First-principles data

compound; symmetry; method; remark; result; experiment
PbGe2; I4_1/amd; PET-MAD-S 1.6 (machine-learned potential); -; "C44 27.54 GPa; Poisson's ratio (Hill) 0.307; speed of sound (longitudinal, polycrystalline) 3.468 km s⁻¹; v_t (polycrystal) 1.830 km s⁻¹; Debye temperature Θ_D from the average sound velocity 198.2 K"; -
Ta2GaGe; R3m; PET-OMAD-S (machine-learned potential); -; "C44 45.59 GPa; Poisson's ratio (Hill) 0.373; speed of sound (longitudinal, polycrystalline) 4.292 km s⁻¹; v_t (polycrystal) 1.928 km s⁻¹; Debye temperature Θ_D from the average sound velocity 254.4 K"; -
Ru2Ni2GeSi; P4mm; GGA-PBEsol; -; "C44 65.95 GPa; max. atomic spin moment m_s 0.558 μ_B"; -
LaLuCu2O2Te2; P4mm; MACE-MPA-0+D3(BJ) (machine-learned potential); -; "C44 9.48 GPa; Poisson's ratio (Hill) 0.353; speed of sound (longitudinal, polycrystalline) 3.399 km s⁻¹; v_t (polycrystal) 1.618 km s⁻¹; Debye temperature Θ_D from the average sound velocity 204.5 K"; -
Rb2CaBr2I2; I4/mmm; SevenNet-0 (machine-learned potential); -; "C44 0.62 GPa; Γ-point frequency of the computational cell's topmost phonon branch 193.6 cm^-1; Poisson's ratio (Hill) 0.377; speed of sound (longitudinal, polycrystalline) 2.234 km s⁻¹; v_t (polycrystal) 0.993 km s⁻¹; Debye temperature Θ_D from the average sound velocity 94.93 K"; -
MgTiCu2; P4/mmm; PET-OMat-S (machine-learned potential); -; "C44 53.92 GPa; Poisson's ratio (Hill) 0.303"; -
LiPt2Au9; P-3m1; MACE-MPA-0 (machine-learned potential); -; "C44 24.49 GPa; Poisson's ratio (Hill) 0.395; speed of sound (longitudinal, polycrystalline) 3.180 km s⁻¹; v_t (polycrystal) 1.325 km s⁻¹; Debye temperature Θ_D from the average sound velocity 172.4 K"; -
GeSi2; I-4m2; PET-OMAD-S (machine-learned potential); -; "C44 59.40 GPa; Poisson's ratio (Hill) 0.254; empirical Vickers hardness estimate 7.167 GPa; speed of sound (longitudinal, polycrystalline) 6.477 km s⁻¹; v_t (polycrystal) 3.721 km s⁻¹; Debye temperature Θ_D from the average sound velocity 447.4 K"; -
K2SnTeO6; R3; SevenNet-l3i5 (machine-learned potential); -; "C44 19.67 GPa; Poisson's ratio (Hill) 0.291; speed of sound (longitudinal, polycrystalline) 4.784 km s⁻¹; v_t (polycrystal) 2.595 km s⁻¹; Debye temperature Θ_D from the average sound velocity 340.5 K"; -
HfMo5Ga2; P-4m2; PET-OMat-S (machine-learned potential); -; "C44 74.93 GPa; Poisson's ratio (Hill) 0.296; speed of sound (longitudinal, polycrystalline) 5.417 km s⁻¹; v_t (polycrystal) 2.914 km s⁻¹; Debye temperature Θ_D from the average sound velocity 384.4 K"; -
GaN; Cmc2_1; GGA-PBEsol; -; "C44 91.78 GPa; Poisson's ratio (Hill) 0.260; speed of sound (longitudinal, polycrystalline) 7.370 km s⁻¹; v_t (polycrystal) 4.200 km s⁻¹; Debye temperature Θ_D from the average sound velocity 618.2 K"; GaN (P63mc): Poisson's ratio = 0.23 (biaxial strain, survey of literature data, x-ray lattice strain), longitudinal speed of sound = 7.799 km/s (single crystal, average of measured single-crystal elastic constants), transverse speed of sound = 4.44 km/s (from the single-crystal elastic constants), Debye temperature = 653 K (single crystal, from elastic constants, average of measured single-crystal elastic constants)
BaRh3Sn2; P6/mmm; SevenNet-0 (machine-learned potential); -; "C44 46.05 GPa; Poisson's ratio (Hill) 0.325; speed of sound (longitudinal, polycrystalline) 4.031 km s⁻¹; v_t (polycrystal) 2.054 km s⁻¹; Debye temperature Θ_D from the average sound velocity 246.4 K"; -
AgPdP; F-43m; GGA-PBEsol; -; "C44 32.23 GPa; unscreened plasma energy averaged over polarisation directions 6.883 eV; ⟨ρλ⟩ (orientational average) 7.735 10⁻¹⁶ Ω m²; Poisson's ratio (Hill) 0.380; speed of sound (longitudinal, polycrystalline) 4.715 km s⁻¹; v_t (polycrystal) 2.078 km s⁻¹"; -
HgZn7S6Se2; P3m1; Stillinger-Weber (force field); -; "C44 26.61 GPa; Poisson's ratio (Hill) 0.344; speed of sound (longitudinal, polycrystalline) 4.955 km s⁻¹; v_t (polycrystal) 2.419 km s⁻¹; Debye temperature Θ_D from the average sound velocity 292.1 K"; -
LaMg2Cu2; I4/mmm; MACE-MPA-0 (machine-learned potential); -; "C44 24.10 GPa; Poisson's ratio (Hill) 0.372"; -
HgZn3S3Te; P3m1; GGA-PBEsol; -; "C44 20.23 GPa; Poisson's ratio (Hill) 0.334; speed of sound (longitudinal, polycrystalline) 4.085 km s⁻¹; v_t (polycrystal) 2.038 km s⁻¹; Debye temperature Θ_D from the average sound velocity 240.1 K"; -
TiCrRu6; P4/mmm; PET-OMat-S (machine-learned potential); -; "C44 160.9 GPa; Γ-point frequency of the computational cell's topmost phonon branch 220.6 cm^-1; Poisson's ratio (Hill) 0.300; speed of sound (longitudinal, polycrystalline) 6.040 km s⁻¹; v_t (polycrystal) 3.228 km s⁻¹; Debye temperature Θ_D from the average sound velocity 447.0 K"; -
RbClF; I4/mmm; PET-MAD-S 1.6 (machine-learned potential); -; "C44 1.87 GPa; Poisson's ratio (Hill) 0.363; speed of sound (longitudinal, polycrystalline) 3.235 km s⁻¹; v_t (polycrystal) 1.499 km s⁻¹; Debye temperature Θ_D from the average sound velocity 172.7 K"; -
Hf3Zn2In; P4/mmm; PET-OMat-S (machine-learned potential); -; "C44 66.26 GPa; Poisson's ratio (Hill) 0.319; speed of sound (longitudinal, polycrystalline) 3.758 km s⁻¹; v_t (polycrystal) 1.937 km s⁻¹; Debye temperature Θ_D from the average sound velocity 240.8 K"; -
NaAu2Cl3; I4/mmm; PET-OMat-S (machine-learned potential); doubtful: it relaxed to a cell whose proportions differ from the given one's by over 8%; "C44 1.04 GPa; Poisson's ratio (Hill) 0.328"; -
In4GeS3; I4/mmm; PET-OMat-S (machine-learned potential); -; "C44 26.30 GPa; Poisson's ratio (Hill) 0.299; speed of sound (longitudinal, polycrystalline) 4.204 km s⁻¹; v_t (polycrystal) 2.252 km s⁻¹; Debye temperature Θ_D from the average sound velocity 263.9 K"; -
CoCu2Sn2; P-6m2; PET-OMat-S (machine-learned potential); -; "C44 46.12 GPa; Poisson's ratio (Hill) 0.298; speed of sound (longitudinal, polycrystalline) 4.592 km s⁻¹; v_t (polycrystal) 2.462 km s⁻¹; Debye temperature Θ_D from the average sound velocity 321.3 K"; -
CaSnN2; I-42d; PET-OMAD-S (machine-learned potential); doubtful: the cell is unstable against strain in DFT; "C44 62.25 GPa; Poisson's ratio (Hill) 0.285; speed of sound (longitudinal, polycrystalline) 5.614 km s⁻¹; v_t (polycrystal) 3.077 km s⁻¹; Debye temperature Θ_D from the average sound velocity 410.1 K"; -
CaLaInSn; F-43m; GGA-PBEsol; -; "C44 38.26 GPa; unscreened plasma energy averaged over polarisation directions 4.627 eV; ⟨ρλ⟩ (orientational average) 14.45 10⁻¹⁶ Ω m²; Poisson's ratio (Hill) 0.321"; -
KNa2PO4; I-42m; PET-OMAD-S (machine-learned potential); -; "C44 26.12 GPa; Poisson's ratio (Hill) 0.302; speed of sound (longitudinal, polycrystalline) 5.338 km s⁻¹; v_t (polycrystal) 2.844 km s⁻¹; Debye temperature Θ_D from the average sound velocity 392.3 K"; -
In2GaP3; R3; PET-OMat-S (machine-learned potential); -; "C44 30.29 GPa; Poisson's ratio (Hill) 0.258; empirical Vickers hardness estimate 5.405 GPa; speed of sound (longitudinal, polycrystalline) 4.978 km s⁻¹; v_t (polycrystal) 2.842 km s⁻¹; Debye temperature Θ_D from the average sound velocity 323.8 K"; -
Ta2WCo; Fm-3m; HSE06 hybrid DFT; -; "C44 110.3 GPa; max. atomic spin moment m_s 1.806 μ_B; Poisson's ratio (Hill) 0.290; speed of sound (longitudinal, polycrystalline) 4.836 km s⁻¹; v_t (polycrystal) 2.630 km s⁻¹; Debye temperature Θ_D from the average sound velocity 347.0 K"; -
HfTiMoCu; F-43m; GGA-PBEsol; -; "C44 74.82 GPa; unscreened plasma energy averaged over polarisation directions 4.609 eV; ⟨ρλ⟩ (orientational average) 9.715 10⁻¹⁶ Ω m²; Poisson's ratio (Hill) 0.332; speed of sound (longitudinal, polycrystalline) 4.926 km s⁻¹; v_t (polycrystal) 2.473 km s⁻¹"; -
Cd5Se4Te; R3m; Stillinger-Weber (force field); -; "C44 25.97 GPa; Poisson's ratio (Hill) 0.268; speed of sound (longitudinal, polycrystalline) 3.876 km s⁻¹; v_t (polycrystal) 2.183 km s⁻¹; Debye temperature Θ_D from the average sound velocity 235.7 K"; -
Rb2Cs2OBr2; I4/mmm; MACE-MPA-0 (machine-learned potential); -; "C44 3.07 GPa; Poisson's ratio (Hill) 0.304; speed of sound (longitudinal, polycrystalline) 2.449 km s⁻¹; v_t (polycrystal) 1.300 km s⁻¹; Debye temperature Θ_D from the average sound velocity 124.9 K"; -
CaLiYIn; F-43m; BEEF-vdW; -; "C44 35.56 GPa; Poisson's ratio (Hill) 0.221; speed of sound (longitudinal, polycrystalline) 4.292 km s⁻¹; v_t (polycrystal) 2.569 km s⁻¹; Debye temperature Θ_D from the average sound velocity 280.7 K"; -
TlGa4AlSb6; P3m1; PET-OMAD-S (machine-learned potential); -; "C44 20.53 GPa; Poisson's ratio (Hill) 0.285; speed of sound (longitudinal, polycrystalline) 3.648 km s⁻¹; v_t (polycrystal) 1.999 km s⁻¹; Debye temperature Θ_D from the average sound velocity 213.8 K"; -